Simulation summary

- tetragonal ordered Ba0.5Sr0.5TaO3 (P4/mmm, No. 123): GGA-PBEsol resistivity ρ at 300 K 9.4 micro-ohm cm
- tetragonal ordered Mg0.5Hg0.5C2N2S2 (I-4, No. 82): LDA (remark: doubtful: it relaxed to a cell whose proportions differ from the given one's by over 8%) ΔEf -0.09 eV atom⁻¹
- tetragonal CHN, P = 3 GPa: LDA mean atomic volume 9.1 Å^3/atom
- Ca2PdAu (Fm-3m): LDA mean atomic volume 20.8 Å^3/atom
- cubic PtRhSi (F-43m, No. 216): PBEsol+DMFT maximum long-time d-shell magnetic moment in the paramagnetic phase 0.054 Bohr magnetons, largest instantaneous d-shell magnetic moment 1.160 Bohr magnetons, ratio of the quasiparticle effective mass to the band mass 1.058
- tetragonal BaZrO3 (I4/mcm, No. 140), +3% shear, axes [110] and [001]: GGA-PBEsol (remark: without LO-TO splitting) ω_max(Γ) 786 cm^-1; vs observed: unstrained BaZrO3 (cubic perovskite, Pm-3m): highest zone-centre phonon = 516 cm⁻¹ (single crystal, infrared reflectivity with Kramers-Kronig analysis)
- rhombohedral Be3CdS3Se (R3m, No. 160): PET-MAD-S 1.6+D3(BJ) (machine-learned potential) ΔEf -0.98 eV atom⁻¹
- tetragonal ZrCdGa2 (P4/mmm, No. 123): LDA ΔEf -0.47 eV atom⁻¹
- tetragonal Zr3HfCN3 (I4mm, No. 107): HSE electronic DOS in a window of about ±0.2 eV centered on the Fermi energy 0.227 states/eV per atom
- rhombohedral Na2RbRhCl6 (R3, No. 146): optB88-vdW calculated VBM–CBM gap 1.87 eV
- moncheite (PtTe2): PET-OMAD-S (machine-learned potential) VRH shear modulus G 23.68 GPa, Young's modulus E in the Hill approximation 63.09 GPa, elastic stiffness constant C11 149.9 GPa, elastic stiffness constant C12 54.09 GPa, elastic stiffness constant C13 51.47 GPa, elastic stiffness constant C33 51.52 GPa
- Ti3PtZn2 (P4mm): GGA-PBEsol bulk modulus B 145 GPa
- Fr2RbH3 (I4/mmm), -2% biaxial strain in the (100) plane: r²SCAN calculated Eg^dir 2.501 eV
- tetragonal Cu2CdPbTe4 (I-42m, No. 121): GGA-PBEsol elastic stiffness constant C33 62.06 GPa, elastic stiffness constant C44 21.23 GPa, νH 0.352, longitudinal sound velocity vl (polycrystalline) 3.244 km/s, speed of sound (shear waves, polycrystal) 1.552 km/s, Debye temperature ΘD from the average sound velocity 166.7 K
- AgAuAl2O4 (P-6m2), +3% uniaxial strain along [0001]: HSE calculated Eg^dir 2.970 eV
- tetragonal In2PdNi (P4/mmm, No. 123): HISS Debye temperature ΘD from the average sound velocity 290.2 K
- rhombohedral SrPdZnGa (R3m, No. 160): PET-OMat-S (machine-learned potential) ΔEf -0.52 eV atom⁻¹
- double perovskite Sr2AlTaO6 (Fm-3m, No. 225): r2SCAN+D3(BJ)-ATM εs 22.6; vs observed: static permittivity = 12
- cubic NbO (Pm-3m, No. 221), +1% [111] uniaxial strain, lateral dimensions fixed: GGA-PBEsol (remark: without LO-TO splitting) ω_max(Γ) 494 cm^-1
- PdIn (Pm-3m), -1% biaxial strain in the (111) plane: r²SCAN lowest zone-centre optic mode frequency (negative when imaginary) 132.9 cm^-1
- Cu4As (I4/m): GGA-PBEsol lattice constant a 5.794 Å, length of lattice vector c 3.665 Å, crystal density 8.882 g/cm^3, mean nearest-neighbour (NN) spacing 2.541 Å
- tetragonal InPtAl5 (P4/mmm, No. 123): GGA-PBEsol electronic DOS in a window of about ±0.2 eV centered on the Fermi energy 0.402 states/eV per atom
- hexagonal RbICl2 (P63/mmc, No. 194): PBEsol+D3(BJ) mean atomic volume 42.6 Å^3/atom
- triclinic V2AlZn2 (P1, No. 1): WC electronic DOS in a window of about ±0.4 eV centered on the Fermi energy 0.769 states/eV per atom
- tetragonal SrCaAl (P4/nmm, No. 129), lattice fixed to that of SrCaZn: HSEsol lowest zone-centre optic mode frequency (negative when imaginary) 76.33 cm^-1
- tetragonal Hf2ZrNi (P4/mmm, No. 123): rSCAN calculated VBM–CBM gap 0.00 eV
- Ba4FeCuO6 (C2/m): HSE hole conductivity effective mass (directional harmonic mean) 1.251 m_0, maximum spin magnetic moment on a single atom 2.667 Bohr magnetons
- orthorhombic Al3InAsBi3 (Pmm2, No. 25): r²SCAN highest Gamma-point phonon wavenumber of the calculated cell 323.3 cm^-1, formation energy referenced to the Pmm2 phases of Al4AsBi3 and In4AsBi3 6.193 meV/atom
- tetragonal Sc2TiGeN (P4/mmm, No. 123), lattice fixed to that of Sc2TiSnN: BEEF-vdW electronic DOS in a window of about ±0.2 eV centered on the Fermi energy 0.780 states/eV per atom, spin polarization near the Fermi level 0.94 %, maximum spin magnetic moment on a single atom 0.651 Bohr magnetons
- tetragonal HfGa2Al (I4/mmm, No. 139): PET-OMat-S (machine-learned potential) elastic stiffness constant C44 65.91 GPa, νH 0.235, longitudinal sound velocity vl (polycrystalline) 4.622 km/s, speed of sound (shear waves, polycrystal) 2.721 km/s, Debye temperature ΘD from the average sound velocity 347.2 K
- AgInSSe (I212121): r²SCAN calculated Eg^dir 0.636 eV
- monoclinic Pb2TeBrCl (C2/m, No. 12): rVV10 mean atomic volume 34.2 Å^3/atom